compound, symmetry, system, lab value, theory, remark, highest phonon wavenumber at q = 0 (without LO–TO splitting) [cm⁻¹]
Al2SeSBr2, P-1, on the lattice of Al2SeSCl2, -, PET-OMAD-S+D3(BJ) (machine-learned potential), doubtful: it relaxed to a cell whose proportions differ from the given one's by over 8%; without LO-TO splitting, 487
cubic GaCuY2, Fm-3m, -, -, HISS, without LO-TO splitting, 168
LuInSe2, R3m, -, -, DFT (PBEsol), without LO-TO splitting, 165
hexagonal ordered Ti3In0.5Ga0.5, P-6m2, keeping the Ti6InBi lattice, -, DFT (r2SCAN), without LO-TO splitting, 259
stibnite Sb2S3, -, -, -, DFT (LDA), without LO-TO splitting, 322
HfSn2PtS8, C2/m, -3% biaxial strain in the (100) plane, -, DFT (r2SCAN), without LO-TO splitting, 348
AgTlS, P-6m2, -, -, DFT (LDA), without LO-TO splitting, 245
In2AlN3, P-3m1, at 6 GPa, -, DFT (r2SCAN), without LO-TO splitting, 655
L21 AlCo2Ta, -, (001)-plane biaxial strain: -2.25%, -, DFT (PBEsol), without LO-TO splitting, 342
hexagonal TiHfCSb, P63mc, -, -, PET-OMat-S (machine-learned potential), without LO-TO splitting, 598
zinc-blende Si0.5Ge0.5, F-43m, "+2.25% strain along [110], no Poisson relaxation", "Si0.5Ge0.5 (diamond-type random alloy, Fd-3m): highest zone-centre phonon 490 cm⁻¹ (film, 300 K, Raman scattering)", hybrid DFT (HSE06), without LO-TO splitting, 418
monoclinic Mo2ZrO8, C2/c, -1% uniaxial strain parallel to [100], -, DFT (r2SCAN), without LO-TO splitting, 1028